DFT results

Task: estimate the DFT-PBEsol result for LiSbS<sub>3</sub> in R3c, No. 161.
Answer: ΔE<sub>f</sub> -0.40 eV per atom

Q: What does PBE+D3(BJ) give for Cu2AlInO4 in P3m1 (1 + 1 superlattice)?
A: The density of states N(E) averaged over approximately E<sub>F</sub> ± 0.4 eV is 0.505 states/eV per atom, the degree of spin polarisation around E<sub>F</sub> is -11.63 % and the max. atomic spin moment m<sub>s</sub> is 0.389 μ_B.

Task: estimate the rSCAN result for TaNbCN in P3m1, No. 156 (superlattice with a 2 + 2 repeat).
Answer: density of states N(E) averaged over approximately E<sub>F</sub> ± 0.4 eV 0.470 states/eV per atom

Task: estimate the WC result for Pb2FeSe2Te in P3m1.
Answer: magnetization M 0.66 μ_B/atom

Task: estimate the DFT-PBE result for ordered AlSb<sub>0.5</sub>As<sub>0.5</sub> in P-4m2, No. 115 (superlattice with a 1 + 1 repeat).
Answer: m<sub>h</sub>* (harmonic average over directions) 0.178 m_e, polycrystalline shear modulus in the Voigt-Reuss-Hill approximation 33.55 GPa and Young's modulus (Voigt–Reuss–Hill average) 84.21 GPa

Q: What does DFT-PBE give for PdCd2Zn in Pmm2?
A: The ΔE<sub>f</sub> is -0.21 eV per atom.

Q: What does DFT-PBE give for palladium monogermanide (PdGe) in P6<sub>3</sub>/mmc, No. 194?
A: The ΔE<sub>f</sub> is -0.36 eV per atom.

Task: estimate the DFT (LDA) result for fcc elemental tin (remark: doubtful).
Answer: density of states N(E) averaged over approximately E<sub>F</sub> ± 0.4 eV 0.543 states/eV per atom

Task: estimate the DFT (LDA) result for an atomically thin sheet of gallium(III) antimonide (GaSb) (two monolayers in the same orientation, antimony above gallium).
Answer: vacuum work function 4.49 eV

Task: estimate the PBE+rVV10L+U result for an atomically thin sheet of MnBi<sub>2</sub>Te<sub>4</sub> (two monolayers in the same orientation, tellurium above bismuth).
Answer: IP 4.70 eV

Task: estimate the DFT (LDA) result for AlGaAsSb in Pm (3 + 3 superlattice).
Answer: ΔE<sub>f</sub> -0.21 eV per atom

Task: estimate the DFT-PBEsol result for InGa3As2P2 in Pm (4 + 4 superlattice).
Answer: volume 22.6 Å³/atom

Q: What does DFT-HSE06 give for an atomically thin sheet of WSeTe (two monolayers in the same orientation, tellurium above tungsten) (remark: doubtful)?
A: The electron affinity (EA) is 4.49 eV.

Q: What does DFT-PBEsol give for MgZnSi<sub>2</sub>S<sub>6</sub> in P1, No. 1 (superlattice with a 2 + 2 repeat)?
A: The crystal density is 2.639 g/cm^3, the avg. NN distance r<sub>NN</sub> is 2.149 Å, the unit cell dimension a is 6.234 Å, the cell length b is 6.495 Å, the unit-cell edge length c is 12.15 Å and the mean separation ⟨d⟩ between zinc and its 4 closest neighbors is 2.348 Å.

Q: What does r2SCAN+D3(BJ) give for NbMoS<sub>4</sub> in Cm, No. 8?
A: The ΔE<sub>f</sub> is -1.16 eV per atom.

Q: What does MACE-MPA-0+D3(BJ) (machine-learned potential) give for an atomically thin sheet of Sb<sub>2</sub>SeTe<sub>2</sub>?
A: The ΔE<sub>f</sub> is -0.09 eV per atom.

Q: What does r2SCAN+D3(BJ) give for WSiGe in Cmmm (1 + 1 superlattice)?
A: The volume is 14.0 Å³/atom.

Q: What does DFT-HSE06 give for an atomically thin sheet of LuTlPI (remark: doubtful)?
A: The electron affinity (EA) is 3.17 eV.

Task: estimate the rSCAN result for CsTaS<sub>3</sub> in P6<sub>3</sub>mc, No. 186 (remark: doubtful: it includes the strain energy of another functional's geometry).
Answer: ΔE<sub>f</sub> -1.37 eV per atom

Q: What does revPBE give for BaNi<sub>2</sub>As<sub>2</sub> in C2/m, No. 12 (remark: doubtful: it includes the strain energy of another functional's geometry)?
A: The ΔE<sub>f</sub> is -0.61 eV per atom.

Q: What does PET-OMAD-S+D3(BJ) (machine-learned potential) give for an atomically thin sheet of SiSSe?
A: The ΔE<sub>f</sub> is -0.47 eV per atom.

Task: estimate the PET-OMAD-S+D3(BJ) (machine-learned potential) result for Cd<sub>3</sub>ZnTeSSe<sub>2</sub> in Pm, No. 6 (superlattice with a 1 + 1 repeat).
Answer: bulk modulus B 57 GPa

Q: What does MACE-MPA-0 (machine-learned potential) give for MgCdZn2S4 in P3m1 (2 + 2 superlattice)?
A: The volume is 22.4 Å³/atom.

Measurements on ThZn2 (P6/mmm) find a volume of 21.23 Å³/atom (diffraction).
Q: What does DFT-r2SCAN give for ThZn<sub>2</sub> in P6/mmm, No. 191?
A: The volume is 21.5 Å³/atom.